tetragonal WSi2 (I4/mmm): calculated and measured properties

Bulk modulus
- calculated, rev-vdW-DF2: 220 GPa
- calculated, PBEsol: 233.1 GPa
- calculated, r2SCAN+rVV10: 238 GPa
- calculated, optB86b-vdW: 221 GPa
- calculated, r2SCAN0: 254 GPa
- calculated, SevenNet-0 (machine-learned potential): 217.3 GPa
- calculated, PBE: 218.8 GPa
- calculated, r2SCAN+D4: 240 GPa
- calculated, PBE0: 245 GPa
- calculated, HSE06+D3: 265 GPa
- calculated, r2SCAN+D3: 243 GPa
- calculated, r2SCAN: 235 GPa
- calculated, HSE06: 243 GPa
- calculated, LDA: 240 GPa
- expt.: 222 GPa

Plasma energy
- calculated, r2SCAN: 2.72 eV
- calculated, PBEsol + SOC: 2.7 eV
- calculated, r2SCAN, from the optical spectrum: 2.72 eV
- calculated, PBEsol: 2.79 eV
- calculated, r2SCAN, from the Fermi surface: 2.73 eV
- expt.: 1.7 eV (in the basal plane, optical)

C11
- calculated, revTPSS: 453 GPa
- calculated, PBEsol: 443 GPa
- calculated, HSE06: 472 GPa
- calculated, BLYP: 369 GPa
- calculated, LAK: 450 GPa
- calculated, PBE+D3: 448 GPa
- calculated, r2SCAN0: 498 GPa
- calculated, r2SCAN+rVV10: 457 GPa
- calculated, r2SCAN+D3: 465 GPa
- calculated, r2SCAN: 452 GPa
- calculated, PBE0: 478 GPa
- calculated, vdW-DF-cx: 434 GPa
- calculated, PBE: 420 GPa
- calculated, LDA: 456 GPa
- expt.: 442.8 GPa